First-principles data

crystal; space group; theory; volume [Å^3/atom]; experiment
calcium lead magnesium oxide CaPb₂MgO₆; Pmn2₁, #31; DFT (r2SCAN); 13; -
FeK₂O₉Si₃; P1̄, #2; r2SCAN+U; 13; -
Na4Rh2As4H; P4/mnc; r2SCAN+rVV10; 17; -
Rb2In3Re5O20; C2/c; DFT (r2SCAN); 18; -
F₁₂H₁₂N₃NaSn₄; P1, #1; DFT (r2SCAN); 12; -
barium oxide BaO; P4/nmm, #129; r2SCAN+rVV10; 20; -
AsCe₂O₂; I4/mmm, #139; DFT (r2SCAN); 19; -
rubidium hafnium titanium nitride RbHf₃TiN₅; P2₁/m, #11; DFT (r2SCAN); 13; -
sodium gallium selenide NaGaSe₂; Fdd2, #43; r2SCAN+rVV10; 25; -
molybdenum osmium iridium nitride Mo₆Os₇Ir₂N₃; Cm, #8; DFT (r2SCAN); 13; -
pyrochlore Dy₂O₇Sn₂; -; DFT (r2SCAN); 13; -
magnesium cadmium nitride Mg₄₅Cd₃N₃₂; R3, #146; HSEsol; 12; -
Ag16AuB15O32; P1; r2SCANh; 14; -
BiBrCdO₂; Amm2, #38; r2SCAN+D4; 20; -
Ca₈Cu₃N₆O₆Y₄; Immm, #71; DFT (r2SCAN); 14; -
AsTe₂Zn₃; Pbca, #61; r2SCAN+rVV10; 24; -
Ti2Mo2GaC3; P63/mmc; DFT (r2SCAN); 12; -
ClF₂Ga; C2/m, #12; r2SCAN+rVV10; 16; -
strontium gold tantalum oxide Sr₁₂AuTa₇O₃₂; P1, #1; hybrid DFT (HSE06); 15; -
lithium silver arsenide Li₂AgAs; Pnma, #62; r2SCAN+rVV10; 18; -
F₂Hf₆O₁₁; P1̄, #2; DFT (r2SCAN); 12; -
Hf₂Ti₅Al₁₃ intermetallic; P4/mmm, #123; DFT (r2SCAN); 16; -
Hf7WO16; P1; DFT (r2SCAN); 11; -
Cs₂DyLuS₂Se₂; Pm, #6; r2SCAN+rVV10; 29; -
MgN₄Si₂Zn; Pc, #7; DFT (r2SCAN); 10; -
calcium chloride CaCl₂; Pa3̄, #205; DFT (r2SCAN); 26; CaCl2 (Pnnm): volume 28.09 Å³/atom (diffraction)
Li₆Co₇ intermetallic; P6/m, #175; DFT (r2SCAN); 12; -
As₁₂Nd₁₁Se₁₁; Pm, #6; DFT (r2SCAN); 24; -
SiSe2; P-3m1; r2SCAN+rVV10; 22; SiSe2 (Ibam): volume 28.28 Å³/atom (diffraction)
Y₂RuIr₃ intermetallic; R3̄m, #166; DFT (r2SCAN); 18; -
θ-Al₂Cu; I4/mcm, #140; DFT (r2SCAN); 14; volume 14.96 Å³/atom (diffraction)
cesium barium nitride Cs₃Ba₇N; P4/mbm, #127; DFT (PBEsol); 62; -